When CuNiZr (P-62m) is calculated with SevenNet-0 (machine-learned potential) (remark: doubtful: it relaxed to a cell whose proportions differ from the given one's by over 8%), the modulus of rigidity (Hill average) is 27.11 GPa, the Young's modulus E in the Hill approximation is 76.56 GPa, the elastic constant C11 is 173.9 GPa, the elastic constant C12 is 121.7 GPa, the elastic constant C13 is 138.1 GPa and the elastic constant C33 is 167.7 GPa. When Sn2CdMgO6 (R3) (+3% biaxial strain in the (0001) plane) is calculated with GGA-PBE, the strain energy per atom is 20.67 meV/atom and the average of the two in-plane principal stresses (tension taken as positive) is 8.720 GPa. When rock-salt sodium iodide (-3% uniaxial strain along [111]) is calculated with PBE+D3, the hole conductivity effective mass (directional harmonic mean) is 0.746 m₀, the strain energy per atom is 1.714 meV/atom and the uniaxial stress (tension positive) is -0.542 GPa. We ran SevenNet-0 (machine-learned potential) on YNbO4 (yttrium orthoniobate) (P-4m2) and found that its formation energy is -2.9 eV/atom. When W2Mo2Se7Te (P3m1) is calculated with PBE+D3(BJ), the electron effective mass m* is 0.68 m₀. We ran SevenNet-0 (machine-learned potential) on Ga2BiLaO6 (P-3m1) and found that its lowest q = 0 optical phonon frequency ν_opt (minus sign if imaginary) is 61.58 1/cm. We ran GGA-PBEsol on InGaNSb (R3m) (-1% biaxial strain in the (0001) plane) and found that its lattice parameter a is 3.833 angstrom, its cell length c is 19.86 angstrom, its volumetric mass density is 6.314 g/cm³, its avg. NN distance r_NN is 2.175 angstrom, its minimum distance from N to its nearest neighbors is 1.932 angstrom and its longest N bond length in the first coordination shell is 1.932 angstrom. When NiHfGeSi (Pmn21) (+1.2% biaxial strain in the (010) plane) is calculated with GGA-PBEsol, the longest Ni bond length in the first coordination shell is 2.436 angstrom and the (010) out-of-plane strain is -1.200 %. We ran HSE06@PBE on Ge2CO2 (I-4m2) and found that its theoretical minimum direct energy gap is 2.749 eV. When Bi2Te1.5S1.5 (alloy, R-3m) is measured, the band gap is 0.2 eV (ARPES at 10-80 K). We ran HSE on Bi4S3Te3 (P2/m) and found that its theoretical bandgap is 0.5 eV. When NbCd2 (Fddd) is calculated with GGA-PBEsol (remark: doubtful), the lattice parameter a is 5.240 angstrom. We ran revPBE on AlPdLi2 (F-43m) and found that its electronic DOS in a window of about ±0.2 eV centered on the Fermi energy is 0.379 states/eV per atom and its mean carrier speed at the Fermi energy is 8.393 10⁵ m/s. When In4Al4P4Sb3As (R3m) (-1% biaxial strain in the (0001) plane) is calculated with r²SCAN, the cell volume per atom is 26 Å³/atom. When CrRb2Si3O9 (P1) is calculated with PBE+U, the lattice parameter a is 7.786 angstrom, the unit cell dimension b is 7.799 angstrom and the cell length c is 7.810 angstrom. When Li2MnV3O8 (R3m) (at 2 GPa, started as R3) is calculated with AM05, the magnetization M is 0.6 μB/atom. We ran GGA-PBE on B2 ZnY (remark: without LO-TO splitting) and found that its maximum zone-center phonon frequency (no LO-TO splitting) is 138 1/cm. When Al2O3 (aluminium oxide) (R-3) is calculated with PBE0 (remark: doubtful: it includes the strain energy of another functional's geometry), the ΔE (vs. R-3c phase) is 73.72 meV/atom. We ran r²SCAN on GaCu2ScO4 (P-3m1) (-1.5% biaxial strain in the (0001) plane) and found that its electron effective mass m* is 0.50 m₀. When SnHg2EuTm (P42/mnm) is calculated with PBE+U, the lattice parameter a is 8.092 angstrom and the cell length c is 8.449 angstrom. We ran LDA on CdKSb (P4/nmm) (-3% biaxial strain in the (001) plane) and found that its cell volume per atom is 28 Å³/atom. When Ni2MnCoFe4 (P4/mmm) is calculated with GGA-PBE, the electronic DOS in a window of about ±0.2 eV centered on the Fermi energy is 1.233 states/eV per atom, the spin polarization near the Fermi level is -47.32 % and the largest local spin magnetic moment μ_spin is 2.683 μB. When AlAuO2 (R-3m) is calculated with MACE-MPA-0 (machine-learned potential), the modulus of rigidity (Hill average) is 72.17 GPa, the Young's modulus E in the Hill approximation is 189.0 GPa, the elastic constant C11 is 270.8 GPa, the elastic constant C12 is 103.5 GPa, the elastic constant C13 is 85.48 GPa and the elastic constant C33 is 418.0 GPa. When Ti3VO8 (Cm) is calculated with r²SCAN (remark: doubtful: it includes the strain energy of another functional's geometry), the formation energy is -3.1 eV/atom. We ran HSE06@PBE on YAgSi2O6 (P4/mmm) (at 4 GPa) and found that its theoretical bandgap is 4.8 eV.